Simulation summary

With PET-MAD-S 1.6 (machine-learned potential), we obtain for HgZnPt2F12 [P-1] an incompressibility of 39 GPa. Calculations on Zn2Ag3 [R-3m] with PET-MAD-S 1.6 (machine-learned potential) yield an incompressibility of 87 GPa. Experiment gives NbSe2 (P63/mmc) a bulk modulus of 41 GPa. With GFN1-xTB (tight binding), we obtain for 1T-NbSe2 [P-3m1] an incompressibility of 72 GPa. Calculations on BiSnNi3 [P-6m2] with MACE-MPA-0 (machine-learned potential) yield an incompressibility of 106 GPa. Measurements on CdTe (6-coordinate, Fm-3m) find a bulk modulus of 68.7 GPa (high-pressure phase). Calculations on NaCl-type cadmium(II) telluride (constrained to the HgTe lattice) with PET-OMAD-S (machine-learned potential) yield an incompressibility of 48 GPa. Calculations on Cs2TaCl6 [Fm-3m] with RPBE yield an incompressibility of 9 GPa. Calculations on ScInN2 [P4/mmm] with DFT (PBEsol) yield an incompressibility of 194 GPa. When CsPbCl3 (Pm-3m) is measured, the bulk modulus is 20.5 GPa (cubic perovskite, 323 K, adiabatic, from single-crystal constants, pulse ultrasonic elastic constants). With DFT-LDA, we obtain for cubic cesium lead trichloride [Pm-3m] an incompressibility of 30 GPa. Experiment gives MgSiO3 (orthorhombic) a bulk modulus of 107.12 GPa (single crystal, 298 K, isothermal, Hill average from single-crystal constants, Brillouin scattering). Calculations on magnesium metasilicate (MgSiO3) [Imm2] with SevenNet-0 (machine-learned potential) yield an incompressibility of 160 GPa. When RbH (Fm-3m) is measured, the bulk modulus is 10 GPa (powder, high-pressure X-ray diffraction). Calculations on B1 rubidium hydride with DFT (PBEsol) yield an incompressibility of 12 GPa. Calculations on SrCaAsBr [Pmm2] (on the lattice of SrCaAsI) with DFT (PBEsol) yield an incompressibility of 15 GPa. Experimentally, InN (Fm-3m) has a bulk modulus of 170 GPa. With DFT-LDA, we obtain for rocksalt indium(III) nitride an incompressibility of 181 GPa. With MACE-MPA-0+D3(BJ) (machine-learned potential), we obtain for InGa7Se8 [P3m1] an incompressibility of 33 GPa. With DFT (PBE), we obtain for cubic perovskite CaMoO3 [Pm-3m] an incompressibility of 187 GPa. As measured, VN (Fm-3m) has a bulk modulus of 268 GPa (single crystal, film, Voigt-Reuss-Hill average of measured single-crystal elastic constants). Calculations on WC-type vanadium mononitride with DFT (PBE) yield an incompressibility of 332 GPa. With PET-MAD-S 1.6 (machine-learned potential), we obtain for Ru2PS2Br [P21] an incompressibility of 146 GPa. With MACE-MPA-0 (machine-learned potential), we obtain for vacancy-ordered double perovskite caesium hexachloroplumbate(IV) an incompressibility of 9 GPa. Calculations on ZnCs2S2O6 [R-3m] with DFT (PBEsol) yield an incompressibility of 32 GPa. With PET-OMat-S (machine-learned potential), we obtain for FeCo3 [Pm-3m] an incompressibility of 183 GPa. With MACE-MPA-0 (machine-learned potential), we obtain for CaSeS [Cc] an incompressibility of 26 GPa. With SevenNet-0 (machine-learned potential), we obtain for Zn2CuO3 [P63mc] an incompressibility of 127 GPa. Calculations on RuCoNi2 [C2/m] with SevenNet-l3i5 (machine-learned potential) yield an incompressibility of 252 GPa. Calculations on Al3PAsSb [P3m1] with DFT (PBE) yield an incompressibility of 63 GPa. With DFT (PBEsol), we obtain for AlLiSi [P4/nmm] an incompressibility of 46 GPa.